Simulation summary

Q: What does HSE06 hybrid DFT give for CsLiCl2 [C2/c]?
A: The calculated smallest direct band-gap energy Eg,dir is 6.67 eV and the calculated band gap with SOC is 6.64 eV.

As measured, SrNbO2N (perovskite) has an optical gap of 1.8 eV (powder, approximate value). As measured, SrNbO2N (perovskite, I4/mcm) has a band gap of 1.8 eV (powder, UV-vis diffuse reflectance spectroscopy).
Task: estimate the HSE06 hybrid DFT result for SrNbO2N (strontium niobium oxynitride) [P42/mcm].
Answer: calculated smallest direct band-gap energy Eg,dir 1.35 eV and calculated band gap with SOC 1.31 eV

Q: What does r2SCAN meta-GGA give for SrLaZnRuO6 [Pc]?
A: The calculated smallest direct band-gap energy Eg,dir is 1.50 eV.

Task: estimate the HSE06 hybrid DFT result for CsRb3W2S8 [P-3m1].
Answer: calculated smallest direct band-gap energy Eg,dir 2.97 eV, calculated band gap with SOC 2.87 eV and calculated direct gap Eg,dir with spin-orbit coupling included 2.96 eV

Q: What does HSE06 hybrid DFT give for the magnesium plutonium chloride MgPu2Cl6 [C2/m]?
A: The calculated smallest direct band-gap energy Eg,dir is 1.25 eV.

Task: estimate the HSE06 hybrid DFT result for Sr2GeS4 [P21/m].
Answer: calculated smallest direct band-gap energy Eg,dir 3.48 eV and calculated band gap with SOC 3.41 eV

Task: estimate the HSE06 hybrid DFT result for Cs3In2Br9 [P63/mmc].
Answer: calculated smallest direct band-gap energy Eg,dir 3.43 eV and calculated band gap with SOC 3.37 eV

Task: estimate the HSE06 hybrid DFT result for KMoSbO6 [Ima2].
Answer: calculated smallest direct band-gap energy Eg,dir 3.94 eV, calculated band gap with SOC 3.90 eV and calculated direct gap Eg,dir with spin-orbit coupling included 3.92 eV

Task: estimate the HSE06 hybrid DFT result for C12H18ClNO2 [P21].
Answer: calculated smallest direct band-gap energy Eg,dir 5.35 eV and calculated band gap with SOC 5.18 eV

Q: What does HSE06 hybrid DFT give for C11H17CdCl2N3 [P-1]?
A: The calculated smallest direct band-gap energy Eg,dir is 3.56 eV and the calculated band gap with SOC is 3.56 eV.

Task: estimate the HSE06 hybrid DFT result for the hafnium tin oxide HfSnO4 [Cmmm].
Answer: calculated smallest direct band-gap energy Eg,dir 4.12 eV, calculated band gap with SOC 4.12 eV and calculated direct gap Eg,dir with spin-orbit coupling included 4.12 eV

Q: What does HSE06 hybrid DFT give for PbCu2(AsO4)(OH)3·2H2O [P21/c]?
A: The calculated smallest direct band-gap energy Eg,dir is 4.06 eV and the calculated band gap with SOC is 4.05 eV.

Q: What does r2SCAN+rVV10 give for PrTbH2I4 [P-6m2] (remark: 4f levels left out)?
A: The calculated smallest direct band-gap energy Eg,dir is 3.28 eV, the calculated band gap with SOC is 2.94 eV and the calculated direct gap Eg,dir with spin-orbit coupling included is 3.17 eV.

Task: estimate the HSE06 hybrid DFT result for the rubidium manganese hydride RbMnH4 [C2/m].
Answer: calculated smallest direct band-gap energy Eg,dir 1.52 eV

Q: What does HSE06 hybrid DFT give for C15H8ClNO2 [P-1]?
A: The calculated smallest direct band-gap energy Eg,dir is 3.28 eV and the calculated band gap with SOC is 3.25 eV.

Q: What does HSE06 hybrid DFT give for Ba2(CN2)Br2 [C2/m]?
A: The calculated smallest direct band-gap energy Eg,dir is 5.23 eV and the calculated band gap with SOC is 5.04 eV.

Task: estimate the HSE06 hybrid DFT result for the sodium neptunium tantalum nitride Na3Np2TaN6 [C2/m].
Answer: calculated smallest direct band-gap energy Eg,dir 0.71 eV

In experiments on CsInTe2 (I4/mcm), the band gap is 2.16 eV.
Task: estimate the HSE06 hybrid DFT result for the cesium indium telluride CsInTe2 [C2/c].
Answer: calculated smallest direct band-gap energy Eg,dir 2.31 eV, calculated band gap with SOC 2.03 eV and calculated direct gap Eg,dir with spin-orbit coupling included 2.03 eV

Task: estimate the GW (G₀W₀@r2SCAN) result for Ho2O2(SO4) (holmium oxysulfate) [C2/c] (remark: 4f levels left out).
Answer: calculated smallest direct band-gap energy Eg,dir 8.31 eV, quasi-particle pole strength at the valence band top 0.79 and CBM quasiparticle weight Z 0.85

Q: What does HSE06 hybrid DFT give for C10H10Cl2N2OS [P-1]?
A: The calculated smallest direct band-gap energy Eg,dir is 3.62 eV and the calculated band gap with SOC is 3.62 eV.

Q: What does HSE06 hybrid DFT give for the lithium iron tin oxide Li2Fe3SnO8 [Cc]?
A: The calculated smallest direct band-gap energy Eg,dir is 1.55 eV and the calculated band gap with SOC is 1.23 eV.

Task: estimate the HSE06 hybrid DFT result for SbOF3 [Immm].
Answer: calculated smallest direct band-gap energy Eg,dir 4.21 eV, calculated band gap with SOC 3.76 eV and calculated direct gap Eg,dir with spin-orbit coupling included 4.22 eV

Task: estimate the HSE06 hybrid DFT result for the sodium nickel rhodium oxide Na4NiRhO6 [C2].
Answer: calculated smallest direct band-gap energy Eg,dir 1.56 eV

Q: What does GW (G₀W₀@r2SCAN) give for the lanthanum platinum oxide La2Pt2O5 [P42/m]?
A: The calculated smallest direct band-gap energy Eg,dir is 3.49 eV, the quasi-particle pole strength at the valence band top is 0.75, the CBM quasiparticle weight Z is 0.76, the calculated band gap with SOC is 3.21 eV and the calculated direct gap Eg,dir with spin-orbit coupling included is 3.35 eV.